Computed values

## Cd3Te2S (Imm2)
r2SCAN+rVV10 results
computed minimum direct band gap: 0.98 eV

## IrMgO4 (P2/c)
HSE06 hybrid DFT results
computed minimum direct band gap: 1.80 eV
crystallographic density Dx: 7.19 g/cm3
decomposition energy (negative if stable): 93 meV atom⁻¹

## K2ZrB2O6 (R-3m)
HSE06 hybrid DFT results
computed minimum direct band gap: 5.30 eV

## Ta3GaO9 (Pmma)
HSE06 hybrid DFT results
computed minimum direct band gap: 4.40 eV
crystallographic density Dx: 7.98 g/cm3
decomposition energy (negative if stable): 99 meV atom⁻¹

## LiGe3SbTe5 (R3m)
HSE06 hybrid DFT results
computed minimum direct band gap: 1.17 eV
computed Eg^SOC: 0.72 eV

## GeTe2O6 (P2_1/c)
HSE06 hybrid DFT results
computed minimum direct band gap: 5.45 eV
computed Eg^SOC: 5.30 eV

## zinc-blende copper(I) bromide
HSE06 hybrid DFT results
computed minimum direct band gap: 2.16 eV
computed Eg^SOC: 2.10 eV
crystallographic density Dx: 5.05 g/cm3
decomposition energy (negative if stable): -114 meV atom⁻¹
measured: band gap = 3.07 eV (zinc blende, 0 K, direct), band gap = 2.94 eV (cubic, 300 K, direct), density = 5.17 g/cm³ (zincblende)

## HgMg2Se3 (Cc)
HSE06 hybrid DFT results
computed minimum direct band gap: 2.20 eV
computed Eg^SOC: 2.09 eV

## stannite Cu2ZnGeSe4 (I-42m)
HSE06 hybrid DFT results
computed minimum direct band gap: 0.85 eV
measured: Cu2ZnGeSe4 (I-4): band gap = 1.38 eV (powder, diffuse reflectance)

## Sr3MgSi2O8 (C2/c)
HSE06 hybrid DFT results
computed minimum direct band gap: 6.58 eV
measured: Sr3MgSi2O8 (monoclinic P21/a, P21/c): band gap = 5.96 eV (powder, diffuse reflectance spectroscopy)

## Fe5Na3O9 (C2/c)
r2SCAN+U+rVV10 results
computed minimum direct band gap: 2.63 eV

## YAgTe2 (P-421m)
HSE06 hybrid DFT results
computed minimum direct band gap: 1.49 eV
computed Eg^SOC: 1.38 eV